{"compound": "θ-Al2O3", "space_group": "C2/m", "system": "+1.5% biaxial strain in the (001) plane", "expt.": "unstrained Al2O3 (θ, C2/m): band gap 7.4 eV", "method": "HSEsol", "calculated band gap [eV]": 6.00}
{"compound": "CdMgSSe", "space_group": "R3m, rhombohedral", "system": "[11-20] axis strained by +2.25%, remaining dimensions unchanged", "method": "PBEsol", "electron effective mass [m_e]": 0.15}
{"compound": "FeNi4Se8Y", "space_group": "F-43m, cubic", "system": "at 3 GPa", "method": "PBE", "density of states within about 0.4 eV of the Fermi level [states/eV per atom]": 0.617, "spin polarisation near the Fermi level [%]": 28.85, "largest spin moment on one atom [μB]": 2.752}
{"compound": "CdP4Zn", "space_group": "F222, orthorhombic", "system": "using the CdZnAs4 cell parameters", "method": "PET-OMat-S (machine-learned potential)", "bulk modulus [GPa]": 18}
{"compound": "C2N3Nb3Zr2", "space_group": "R3m, rhombohedral", "system": "at 6 GPa", "method": "r2SCAN", "volume [Å³/atom]": 11.3}
{"compound": "AlCuPt", "space_group": "P3m1, trigonal", "system": "using the CoCuAl cell parameters", "method": "PBE", "density of states within about 0.2 eV of the Fermi level [states/eV per atom]": 0.454}
{"compound": "Ag9InSbSn", "space_group": "P4mm, tetragonal", "system": "+1.6% axial strain in the [110] direction", "method": "PBE", "density of states within about 0.4 eV of the Fermi level [states/eV per atom]": 0.315, "energy relative to the unstrained cell [meV/atom]": 1.094, "uniaxial stress, positive in tension [GPa]": 1.135}
{"compound": "Na2NbO6Ta", "space_group": "P4/mmm, tetragonal", "system": "[110] axis strained by +3.6%, remaining dimensions unchanged", "method": "PET-OMat-S (machine-learned potential)", "energy relative to the unstrained cell [meV/atom]": 15.38, "uniaxial stress, positive in tension [GPa]": 10.41}
{"compound": "CoIn2Ni", "space_group": "P4/mmm, tetragonal", "system": "-2.4% (001) biaxial strain", "method": "PBEsol", "lowest optical phonon at the zone centre (negative if imaginary) [cm⁻¹]": 115.2}
{"compound": "BaSnF6", "space_group": "R-3", "system": "+0.75% biaxial strain in the (0001) plane", "method": "HSE06@PBE", "calculated band gap [eV]": 7.71}
{"compound": "AgIn", "space_group": "R-3m, rhombohedral", "method": "r²SCAN+rVV10", "remark": "doubtful", "mean Fermi velocity [10⁵ m/s]": 12.91}
{"compound": "TiWPtAl", "space_group": "P4mm", "method": "SevenNet-l3i5 (machine-learned potential)", "lowest optical phonon at the zone centre (negative if imaginary) [cm⁻¹]": 107.7}
{"compound": "CGeSiSn", "space_group": "Pmm2, orthorhombic", "system": "at 4 GPa", "method": "PBEsol", "volume [Å³/atom]": 17.1}
{"compound": "Sc2LuAlO6", "space_group": "P-6m2", "method": "PBEsol", "remark": "without LO-TO splitting", "highest zone-center phonon [cm-1]": 795}
{"compound": "HILi2O", "space_group": "Pnma, orthorhombic", "system": "under +5.4% shear between [100] and [010]", "method": "PET-MAD-S 1.6+D3(BJ) (machine-learned potential)", "remark": "doubtful: it relaxed to a cell whose proportions differ from the given one's by over 8%", "energy relative to the unstrained cell [meV/atom]": 0.415, "shear stress [GPa]": 0.199}
{"compound": "MgO4Zn3", "space_group": "Pmm2, orthorhombic", "system": "-1% (001) biaxial strain", "method": "PBEsol", "remark": "doubtful", "mean electronic relative permittivity": 4.478, "long-wavelength refractive index (mean over directions)": 2.116}
{"compound": "bcc Fe", "space_group": "Im-3m, cubic", "expt.": "C12 135 GPa (single crystal, 293 K), C44 116 GPa (α, 298 K), ordered moment 2.18 μB (for Fe, spin moment, 3d plus 4s, neutron diffraction), Poisson's ratio 0.291 (bcc), longitudinal speed of sound 6 km/s (polycrystal, Armco iron, commercial purity), transverse speed of sound 3220 m/s", "method": "PBE", "elastic constant C12 [GPa]": 154.7, "elastic constant C44 [GPa]": 104.8, "largest spin moment on one atom [μB]": 2.234, "Poisson's ratio (Hill average)": 0.310, "longitudinal speed of sound in a polycrystal [km/s]": 6.204, "transverse speed of sound in a polycrystal [km/s]": 3.256}
{"compound": "GaIn3", "space_group": "Cmmm, orthorhombic", "system": "at 2 GPa", "method": "PBE", "remark": "doubtful", "mean Fermi velocity [10⁵ m/s]": 10.48}
{"compound": "BO4P", "space_group": "P21, monoclinic", "system": "at 15 GPa", "method": "PBEsol", "enthalpy relative to the P3121 structure [meV/atom]": 71.50}
{"compound": "Mg3H4O5", "space_group": "P-3m1", "system": "-2% uniaxial strain along [1-100]", "method": "PBE0@PBE", "calculated smallest direct gap [eV]": 6.819}
{"compound": "Co2MoRu4W", "space_group": "P-6m2, hexagonal", "system": "+1% (0001) biaxial strain", "method": "revPBE", "magnetic moment [μB/atom]": 0.41}
{"compound": "SiV", "space_group": "Cmmm, orthorhombic", "method": "r2SCAN", "formation energy [eV/atom]": -0.32}
{"compound": "L12 FePd3", "space_group": "Pm-3m, cubic", "expt.": "C44 90 GPa (L12 ordered (Cu3Au type), 80 K), ordered moment 3.1 μB (Cu3Au type, for Fe, atomically ordered, neutron diffraction)", "method": "PBEsol", "elastic constant C12 [GPa]": 168.3, "elastic constant C44 [GPa]": 109.9, "largest spin moment on one atom [μB]": 3.249, "Poisson's ratio (Hill average)": 0.327, "longitudinal speed of sound in a polycrystal [km/s]": 5.232, "transverse speed of sound in a polycrystal [km/s]": 2.656}
{"compound": "Ge2HfO8Zr", "space_group": "I-4m2, tetragonal", "system": "using the HfZrSi2O8 cell parameters", "method": "PBE", "calculated band gap [eV]": 4.70}